First-principles data

| compound | symmetry | case | theory | remark | result | experimental value |
|---|---|---|---|---|---|---|
| sulphotsumoite (Bi$_{3}$Te$_{2}$S) | - | Zn$_\text{Bi}$ defect (next to 3 Bi), x_Zn = 16.7% | rVV10 | - | calculated energy gap between occupied and unoccupied states 0.000 eV | - |
| ordered PbS$_{0.75}$Se$_{0.25}$ | R$\bar{3}$m | neutral Va$_\text{S}$ defect (site 2 of 2), 32-atom simulation cell | r²SCAN+rVV10 | - | calculated energy gap between occupied and unoccupied states 0.145 eV | - |
| Ti2PtPdGe2 | Pm | neutral Ge vacancy (site 6 of 8), 48-atom cell | HSE06 | - | calculated energy gap between occupied and unoccupied states 0.197 eV | - |
| Cd$_{6}$S$_{5}$Se | Pmmm | - | WC | - | calculated energy gap between occupied and unoccupied states 0.000 eV | - |
| Ga5Al2Sb7 | I-4m2 | Sn substituting for Sb (site 4 of 4), 14.3% Sn | BLYP | - | calculated energy gap between occupied and unoccupied states 0.000 eV | - |
| cubic perovskite KUO$_{3}$ | - | - | HISS | - | calculated energy gap between occupied and unoccupied states 5.071 eV; largest local spin magnetic moment μ$_{spin}$ 0.873 μ_B | ordered moment 0.2 μB (for U, roughly, at a low temperature, by neutron diffraction, on a powder) |
| La5Ru3Ga2 | I213 | In substituting for Ga, 1 in 8 | N12 | - | calculated energy gap between occupied and unoccupied states 0.000 eV | - |
| Ga2Al3N2P3 | P1 | neutral P vacancy (site 1 of 3), 30-atom cell | WC | doubtful: the moment doesn't fit the electron count, so bands are partly filled on this k-mesh | calculated energy gap between occupied and unoccupied states 0.000 eV | - |
| Al$_{3}$N$_{2}$P | Cm | neutral Va$_\text{N}$ defect (site 1 of 4), 36-atom simulation cell | HSE06 | doubtful: the run may have ended in a false, metastable or unconverged electronic or spin state | calculated energy gap between occupied and unoccupied states 0.000 eV; total spin moment per cell 0.000 μ_B; largest local spin magnetic moment μ$_{spin}$ 0.000 μ_B | - |
| HfZrSSe3 | P3m1 | I substituting for S (next to 3 Zr), 1 in 6 | HSE06+D3(BJ) | - | calculated energy gap between occupied and unoccupied states 0.000 eV | - |
| Ba3HfFe2O9 | P-3m1 | neutral O vacancy (next to 1 Fe and 1 Hf), 30-atom cell | PBEsol | - | calculated energy gap between occupied and unoccupied states 0.000 eV | - |
| Sn4GeSe10 | P-3m1 | Pb substituting for Sn (site 2 of 2), 1 in 12 | SOGGA | - | calculated energy gap between occupied and unoccupied states 0.060 eV | - |
| InGa$_{3}$Te$_{2}$Se$_{2}$ | R3m | - | rVV10 | - | calculated energy gap between occupied and unoccupied states 0.038 eV | - |
| La$_{3}$CdAlS$_{7}$ | P6$_{3}$ | neutral Cd$_\text{La}$ defect, 24-atom simulation cell | HSE06 | - | calculated energy gap between occupied and unoccupied states 0.000 eV | - |
| Sn$_{5}$Se$_{4}$ | P2$_{1}$/c | neutral Va$_\text{Sn}$ defect (next to 3 Se and 3 Sn), 36-atom simulation cell | r2SCAN | - | calculated energy gap between occupied and unoccupied states 0.000 eV | - |
| α-lead(IV) oxide | Pbcn | Nb$_\text{Pb}$ defect, x_Nb = 12.5% | r2SCAN | - | calculated energy gap between occupied and unoccupied states 0.000 eV | - |
| ordered Ga$_{0.4}$Al$_{0.6}$N | R3m | neutral Va$_\text{N}$ defect (site 1 of 5), 40-atom simulation cell | HSE06 | - | calculated energy gap between occupied and unoccupied states 0.000 eV | - |
| Ga$_{4}$AlP$_{2}$Sb$_{3}$ | Cm | Se$_\text{P}$ defect (next to 1 Al and 3 Ga), 1 of 6 replaced | rVV10 | - | calculated energy gap between occupied and unoccupied states 0.000 eV | - |
| BaZrAs$_{2}$O$_{8}$ | P$\bar{3}$ | Bi$_\text{As}$ defect, 1 of 6 replaced | DD-r²SCANH | - | calculated energy gap between occupied and unoccupied states 5.276 eV | - |
| Ca2Nb2O7 | Fd-3m | Cu substituting for Nb, 1 in 8 | PBE0 | - | calculated energy gap between occupied and unoccupied states 0.586 eV | - |
| Sc6GaN7 | I4/mmm | C substituting for N (site 1 of 4), 14.3% C | DSH | - | calculated energy gap between occupied and unoccupied states 0.000 eV | - |
| PtS | P42/m | Cr substituting for Pt (site 3 of 3), 1 in 16 | PBEsol | - | calculated energy gap between occupied and unoccupied states 0.107 eV | - |
| Ag2GeSSe2 | Cmc21 | - | LDA | - | calculated energy gap between occupied and unoccupied states 0.036 eV | - |
| Cd$_{5}$Hg$_{3}$Se$_{4}$Te$_{4}$ | Pm | P$_\text{Te}$ defect (site 1 of 4), 1 of 8 replaced | PBEsol | - | calculated energy gap between occupied and unoccupied states 0.000 eV | - |